First-principles data

Ga$_2$Al$_2$SbAs$_3$(11-20) slab [No. 160], film 6.2 angstroms in thickness by DFT (LDA) (remark: doubtful: it includes the strain energy of another functional's geometry) -> surface formation energy 0.81 J/m²
InTe, two-dimensional structure by DFT-PBE -> ionization potential 5.28 eV
Hf$_2$ZrS$_3$Se$_3$, neutral antisite Zr on the Hf sublattice (next to 5 S and 1 Se) in a sheet, vs. pure elements, 27 atoms/cell by DFT-PBEsol -> formation energy 0.06 eV
Sc$_2$Pt$_3$Si$_2$(010) slab [No. 55], film 8.7 angstroms in thickness by SevenNet-0 (machine-learned potential) -> surface formation energy 1.26 J/m²
ordered ZnS$_{0.8}$Se$_{0.2}$ [No. 160] by DFT-PBEsol (remark: without LO-TO splitting) -> maximum zone-center phonon frequency (no LO-TO splitting) 337 1/cm
ordered Zn$_{0.5}$Cd$_{0.5}$Te [No. 115] by DFT-PBEsol -> mean atomic volume 31.0 Å³/atom
TiRu$_2$Al(110) slab [No. 123], film 10.7 angstroms in thickness by DFT (r2SCAN) -> density of electronic states g(E) within roughly 0.2 eV on either side of the Fermi level 0.607 states/eV per atom
HfTiSi4 [Amm2], (010) surface, 7.2 Å film by vdW-DF-C09 -> work function 4.35 eV
1T-PtTe$_2$(10-10) slab, film 3.5 angstroms in thickness by CHGNet 0.3.0 (machine-learned potential) -> surface formation energy 0.48 J/m²
cubic BaZrO$_3$ [No. 221] by rigid-ion Morse (force field) -> mean atomic volume 14.8 Å³/atom [measured: volume = 14.73 Å³/atom (diffraction)]
InGa2AlS6 [R3], neutral S vacancy (site 2 of 2), 30-atom cell by DFT (LDA) -> average outward displacement of the defect's nearest neighbors -0.051 Å, largest displacement magnitude among host-lattice atoms 1.016 Å
Se$_2$S$_7$ [No. 1] by PBEsol+D3 (remark: doubtful: it includes the strain energy of another functional's geometry) -> formation energy from the elements -0.10 eV/atom